When GeO2 (rutile, P42/mnm) is measured, the band gap is 4.68 eV (10 K, optical absorption). HSE06@PBE gives β-quartz GeO2 a calculated energy band gap of 5.19 eV.
Experimentally, bulk Mg2Si (Fm-3m) has a band gap of 0.78 eV (optical indirect gap). optB86b-vdW gives anticotunnite Mg2Si(001) (12.0 Å slab) a calculated energy band gap of 0.00 eV.
v2-sregTM predicts that a two-dimensional (2D) nanosheet of ReOF2 (#12) (2 layers thick) has a calculated energy band gap of 0.00 eV.
HSE06 predicts that Cs2Ga2As2O (#12) has a calculated energy band gap of 1.71 eV.